PBEsol predicts that Zr<sub>5</sub>Tl in Cmmm (+0.8% biaxial strain in the (010) plane) has a density of states within about 0.2 eV of the Fermi level of 1.152 states/eV per atom, an energy relative to the unstrained cell of 0.948 meV/atom and a mean in-plane stress, positive in tension of 0.871 GPa.
r²SCAN predicts that ditantalum boride in I4/mcm has a volume of 13.6 Å³ per atom. As measured, it has a volume of 13.56 Å³/atom (diffraction).
r²SCAN predicts that CoSn2 in I4/mcm (-0.75% uniaxial strain along [001]) has a lattice constant a of 6.325 Å, a lattice constant c of 5.391 Å, a density of 9.127 g/cm³, a mean distance to the nearest neighbour of 2.709 Å, a shortest distance from Co to its first shell of neighbours of 2.696 Å and a longest distance from Co to its first shell of neighbours of 2.715 Å. In experiments on unstrained CoSn2 (tetragonal, I4/mcm), a = 6.361, c = 5.45 Å.
r²SCAN predicts that TiCr<sub>5</sub>Ge<sub>2</sub> in P-4m2 (at 12 GPa) has a density of states within about 0.2 eV of the Fermi level of 0.615 states/eV per atom.
GFN1-xTB (tight binding) predicts that InAl<sub>4</sub>P<sub>4</sub>As in Imm2 has a shear modulus (Hill average) of 29.46 GPa, a Young's modulus (Hill average) of 77.32 GPa, a Poisson's ratio (Hill average) of 0.312, a Vickers hardness (empirical estimate) of 4.449 GPa, a longitudinal speed of sound in a polycrystal of 5.889 km/s and a transverse speed of sound in a polycrystal of 3.078 km/s.
HSE06+BSE predicts that C<sub>2</sub>H<sub>9</sub>N<sub>4</sub>O<sub>4</sub>P in Cc (at 3 GPa) has a binding energy of the lowest direct exciton of 2.423 eV, an energy of the lowest bright exciton of 5.061 eV and a refractive index at 589 nm with excitons of 1.780.
r2SCAN+D3(BJ) gives AsSeCl in P21/m an electron effective mass of 0.57 electron masses.
PBEsol gives Cs3RbRhO4 in Cm a largest spin moment on one atom of 1.525 μB.